{"formula": "Cd2SeTe", "sg": "I-42d", "xc": "DFT (r2SCAN)", "calculated lowest direct bandgap [eV]": 1.035}
{"formula": "Pb2HfTiO6", "sg": "Imm2", "case": "at 8 GPa", "xc": "DFT-PBEsol", "V/N [Å3/atom]": 13}
{"formula": "HfSc3Ga4Sb4", "sg": "I4mm", "xc": "DFT-PBEsol", "density of states within about 0.4 eV of the Fermi energy [states/eV per atom]": 0.439, "VRH shear modulus G [GPa]": 28.97, "Young's modulus E in the Hill approximation [GPa]": 76.92, "C11 [GPa]": 174.9, "C12 [GPa]": 29.58, "C13 [GPa]": 35.00}
{"formula": "InGaAlBP4", "sg": "I-4", "xc": "DFT-PBEsol", "lowest ω_opt(Γ) (< 0 if imaginary) [cm^-1]": 112.9}
{"formula": "ZrWGe", "sg": "P-62m", "case": "on the lattice of TiWGe", "xc": "HSE03", "density of states within about 0.2 eV of the Fermi energy [states/eV per atom]": 0.734}
{"formula": "La3NbO7", "sg": "Cmcm", "xc": "B3LYP", "V/N [Å3/atom]": 15, "lab value": "volume 15.01 Å³/atom (diffraction)"}
{"formula": "Zr3Nb3Ir2", "sg": "Pmm2", "xc": "hybrid DFT (HSE06)", "calculated band gap [eV]": 0.0}
{"formula": "LiRhS2", "sg": "R-3m", "xc": "PET-MAD-S 1.6 (machine-learned potential)", "E_form [eV atom⁻¹]": -1.0}
{"formula": "LaZnGa2", "sg": "P4/mmm", "xc": "DFT-PBEsol", "V/N [Å3/atom]": 21}
{"formula": "Cs4BeSb2", "sg": "R-3m", "case": "on the lattice of Cs4BeAs2", "xc": "DFT (r2SCAN)", "average nearest-neighbor distance [Å]": 3.022, "average distance from the Sb site to its first coordination shell [Å]": 2.217}
{"formula": "black phosphorus (P)", "xc": "r²SCAN+D3(BJ)", "remark": "without LO-TO splitting", "highest Γ-point phonon frequency [cm^-1]": 481, "lab value": "highest zone-centre phonon 467 cm⁻¹ (orthorhombic A17 black phosphorus, Raman)"}
{"formula": "V5Ru", "sg": "Cmmm", "case": "-0.75% isotropic strain within the (100) plane", "xc": "hybrid DFT (HSE06)", "V/N [Å3/atom]": 13}
{"formula": "PdPt5Ag2", "sg": "Immm", "case": "+1.6% uniaxial strain along [001], other dimensions held", "xc": "HISS", "density of states within about 0.2 eV of the Fermi energy [states/eV per atom]": 0.595, "E_strain [meV per atom]": 3.104, "uniaxial stress σ (positive in tension) [GPa]": 4.041}
{"formula": "ordered Mg0.4Cd0.6Te", "sg": "R3m", "case": "-3% biaxial strain in (10-10), no Poisson relaxation", "xc": "DFT-PBEsol", "E_strain [meV per atom]": 17.77, "average in-plane normal stress (+ tensile, − compressive) [GPa]": -2.975}
{"formula": "NaNbO2", "sg": "R3m", "xc": "DFT-PBEsol", "direction-averaged optical dielectric constant": 7.939, "static refractive index n(0) averaged over directions": 2.818}
{"formula": "Ti2VAlC2", "sg": "P63mc", "xc": "PET-OMat-S (machine-learned potential)", "remark": "without LO-TO splitting", "highest Γ-point phonon frequency [cm^-1]": 664}